Computed values

crystal, symmetry, case, method, remark, result, measured
CdY3N, Pm-3m, -, HSE06, -, formation enthalpy -0.97 eV/atom, -
trigonal KSrBiBr6, P312, -, CAM-B3LYP, without LO-TO splitting, top zone-centre optical mode 153 1/cm, -
PtTe2, P-3m1, -1% uniaxial strain along [11-20], LDA, -, DOS within ~0.2 eV of E_F 0.430 states/eV per atom; ⟨v_F⟩ 6.032 10⁵ m/s; E(ε) − E(0) 0.823 meV atom⁻¹; uniaxial tensile stress (negative in compression) -1.005 GPa, -
tetragonal Ga3B4P7, I-4m2, -, r2SCAN+D4, -, calculated electronic band gap 0.61 eV, -
tetragonal CuCo2Al3, P4/mmm, -, r2SCAN, without LO-TO splitting, top zone-centre optical mode 395 1/cm, -
tetragonal zircon BiVO4, I4_1/amd, -0.8% uniaxial strain along [100], r2SCAN, -, calculated electronic band gap 2.83 eV, -
tetragonal CaNi4GeP2, P4/mmm, -, HSE06, -, calculated electronic band gap 0.00 eV, -
cubic DyCu4In, F-43m, -, r2SCAN, -, DOS within ~0.2 eV of E_F 1.397 states/eV per atom; spin polarisation of the electronic states near the Fermi level -90.74 %, -
rhombohedral Ni4Au, R-3m, at 6 GPa, r2SCAN, -, DOS within ~0.2 eV of E_F 1.111 states/eV per atom; spin polarisation of the electronic states near the Fermi level -74.13 %; maximum site-projected spin moment 0.837 μB, -
cubic ordered Mg0.5Zn0.5Ag, Fm-3m, -, r2SCAN, -, total EPC strength λ 0.317; electronic MFP λ_e (T = 300 K) 19.46 nm, -
Au2Cu, P4/nmm, -, EAM (force field), -, cell volume per atom 15.4 Å³/atom, -
tetragonal YPd2Ge2, I4/mmm, "+1% uniaxial strain along [100], other dimensions held", PBEsol, -, lowest optical phonon frequency at Γ (imaginary shown as negative) 75.87 1/cm, -
rhombohedral Se4O9, R-3, -, rVV10, -, conduction-band effective mass 2.28 m_0, -
tetragonal Ta2WSi2, P4/mbm, -, LDA, -, DOS within ~0.2 eV of E_F 0.525 states/eV per atom, -
orthorhombic Ta2NbW5, Pmm2, -, MS-B86bl, -, cell volume per atom 16.7 Å³/atom, -
orthorhombic CdSiPSb, I2_12_12_1, -, PBEsol, -, polycrystalline shear wave velocity 2.441 km/s; Debye temperature from elastic constants 277.5 K, -
rhombohedral Hg2Mn3S2Te3, R3m, -, PBEsol, not the ground state, formation enthalpy -0.05 eV/atom, -
trigonal ordered LiAlSe0.5Te1.5, P3m1, -, r2SCAN+rVV10, -, DOS within ~0.2 eV of E_F 0.877 states/eV per atom, -
orthorhombic La2Ni2Sn, Immm, on the lattice of La2Pd2Sn, PBEsol, -, calculated electronic band gap 0.00 eV, -
hexagonal RuW3CN3, P-6m2, -, PET-OMAD-S (machine-learned potential), -, formation enthalpy -0.10 eV/atom, -
cubic WO3, -, "+3.6% biaxial strain in the (111) plane, other dimensions held", DD-PBE0, -, calculated electronic band gap 1.31 eV, "unstrained WO3 (γ, monoclinic I): band gap 2.6 eV (298 K)"
monoclinic RbAg2AuS2, C2/m, -0.8% biaxial strain in the (010) plane, r2SCAN+rVV10, -, cell volume per atom 26.2 Å³/atom, -
monoclinic ordered Na1.5Li0.5ZrSe3, C2/m, -, PBEsol, -, average high-frequency dielectric constant 8.026; isotropically averaged refractive index n(λ → ∞) 2.833, -
rhombohedral ordered Ga0.8Al0.2N, R3m, -, HSE06, -, calculated min. direct gap 3.332 eV; harmonic average of the effective mass of holes over crystal directions 0.506 m_0, "Ga0.8Al0.2N (alloy, wurtzite, P63mc): band gap 3.88 eV (film, 295 K, optical transmission)"